DFT results

DFT (PBE) gives delafossite silver aluminate in #166 (remark: without LO-TO splitting) a highest phonon wavenumber at q = 0 (without LO–TO splitting) of 670 cm⁻¹. Experimentally, it has a highest zone-centre phonon of 711 cm⁻¹ (3-layer polytype, powder, Raman).

DFT-LDA predicts that Ge3Si in #187 (remark: without LO-TO splitting) has a highest phonon wavenumber at q = 0 (without LO–TO splitting) of 464 cm⁻¹.